GeSiO4 in P21, +0.5% uniaxial strain along [100] by r2SCAN meta-GGA → largest Ge–ligand distance in the first coordination shell 1.738 Å, mean ε<sub>trans</sub> -0.009 %
TeSe<sub>3</sub> in P4/mmm, tetragonal, -0.8% uniaxial deformation along [001] by PET-OMAD-S (machine-learned potential) (remark: without LO-TO splitting) → highest optical phonon frequency at Γ 145 1/cm
Nb<sub>2</sub>LaAgO<sub>7</sub> in I-4m2, tetragonal, at p = 2.5 GPa by r²SCAN+rVV10 → atomic volume 14.2 Å³/atom [experiment: Nb2LaAgO7 (I41/acd) at ambient pressure: volume 14.63 Å³/atom (diffraction)]
α-molybdenum diboride in P6/mmm, hexagonal, -3% biaxial strain parallel to (0001), zero out-of-plane strain by DFT (PBEsol) → average DOS within approximately ±0.2 eV of the Fermi level 0.451 states/eV per atom, average v<sub>F</sub> 6.954 10⁵ m/s, E<sub>strain</sub> 40.22 meV per atom, mean in-plane stress σ<sub>∥</sub> (positive = tensile) -26.21 GPa
V<sub>2</sub>Nb<sub>3</sub>N<sub>5</sub> in Amm2, orthorhombic, +2% biaxial strain parallel to (100), zero out-of-plane strain by DFT (PBEsol) → average DOS within approximately ±0.2 eV of the Fermi level 0.166 states/eV per atom, E<sub>strain</sub> 18.69 meV per atom, mean in-plane stress σ<sub>∥</sub> (positive = tensile) 14.98 GPa
V<sub>2</sub>Ti<sub>3</sub>CN<sub>4</sub> in R3m, rhombohedral by DFT (PBEsol) → average DOS within approximately ±0.2 eV of the Fermi level 0.488 states/eV per atom
hexagonal close-packed yttrium by DFT (PBE) → atomic volume 32.7 Å³/atom [experiment: volume 33.79 Å³/atom (diffraction)]
NiPtV in Imm2, orthorhombic, uniaxial strain ∥ [100]: +2%, transverse dimensions constant by DFT (PBEsol) → average DOS within approximately ±0.2 eV of the Fermi level 0.845 states/eV per atom, average v<sub>F</sub> 3.362 10⁵ m/s, E<sub>strain</sub> 6.615 meV per atom, uniaxial tensile stress (negative in compression) 7.931 GPa
monoclinic Ni<sub>4</sub>B<sub>3</sub>, (100)-plane biaxial strain: +1% by vdW-DF-C09 → average DOS within approximately ±0.4 eV of the Fermi level 0.430 states/eV per atom, E<sub>strain</sub> 1.717 meV per atom, mean in-plane stress σ<sub>∥</sub> (positive = tensile) 3.109 GPa
Y<sub>3</sub>C<sub>2</sub>Br in P-3m1, trigonal, (0001)-plane biaxial strain: -0.75% by DFT-LDA → out-of-plane strain normal to (0001) 0.454 %
ordered Ta<sub>1.5</sub>Nb<sub>0.5</sub>S<sub>5</sub> in Cm, monoclinic by DFT (PBEsol) → density ρ 4.752 g/cm³, mean nearest-neighbour (NN) spacing 2.338 Å, lattice parameter along the a axis 9.698 Å, cell parameter along the b axis 9.434 Å, c lattice constant 7.686 Å, conventional-cell β 108.1 °
PbAu<sub>2</sub>S<sub>3</sub> in Cc, monoclinic, -0.5% uniaxial deformation along [010] by HSE06@PBE → calculated smallest valence-to-conduction band gap at the same k-point 0.869 eV
GaInNAs in P3m1, trigonal, +1.2% uniaxial deformation along [0001] by DFT (PBEsol) → mean ε<sub>trans</sub> -0.266 %
wurtzite Si<sub>0.5</sub>Ge<sub>0.5</sub> in P6<sub>3</sub>mc, hexagonal, uniaxial strain ∥ [1-100]: +2%, transverse dimensions constant by PET-MAD-S 1.6 (machine-learned potential) → E<sub>strain</sub> 3.823 meV per atom, uniaxial tensile stress (negative in compression) 2.848 GPa
LiAgFeTe2 in C2/m by DFT (PBEsol) (remark: not the ground state) → density ρ 5.630 g/cm³, mean nearest-neighbour (NN) spacing 2.677 Å, lattice parameter along the a axis 7.673 Å, cell parameter along the b axis 7.500 Å, c lattice constant 5.337 Å, conventional-cell β 125.1 °
zinc-blende copper(I) chloride, R3m before relaxation by DFT (PBEsol) → density ρ 4.450 g/cm³, mean nearest-neighbour (NN) spacing 2.289 Å, lattice parameter along the a axis 5.287 Å, shortest distance between copper and a neighbouring atom 2.289 Å [experiment: density 4.14 g/cm³ (nantokite, measured specific gravity), a = 5.41 Å (zincblende (B3), 298 K)]
ordered Bi<sub>2</sub>Se<sub>1.5</sub>Te<sub>1.5</sub>, 2D form by DFT (PBE) → calculated smallest valence-to-conduction band gap at the same k-point 1.162 eV
ordered Ga<sub>0.8</sub>Al<sub>0.2</sub>Sb in Imm2, orthorhombic by optB88-vdW (remark: doubtful: it includes the strain energy of another functional's geometry) → ΔH<sub>f</sub> -0.17 eV atom⁻¹
Ni<sub>3</sub>RuGe<sub>3</sub>Si in Pm, monoclinic by SevenNet-0 (machine-learned potential) (remark: doubtful: it relaxed to a cell whose proportions differ from the given one's by over 8%) → atomic volume 13.6 Å³/atom
PbSb2Te4, sheet by HSE06 hybrid DFT → electron affinity χ 4.18 eV
VMnO<sub>4</sub> in Cmmm, orthorhombic by PET-OMat-S (machine-learned potential) → atomic volume 10.0 Å³/atom
CsP<sub>2</sub>BiSe<sub>6</sub> in P2<sub>1</sub>, monoclinic by r2SCAN meta-GGA → calculated E<sub>gap</sub> 2.22 eV
La2GaAlO6 in R-3 by DFT-LDA → ΔH<sub>f</sub> -3.39 eV atom⁻¹
Sn<sub>6</sub>O<sub>5</sub>Se in Amm2, orthorhombic by rev-vdW-DF2 → ΔH<sub>f</sub> -1.08 eV atom⁻¹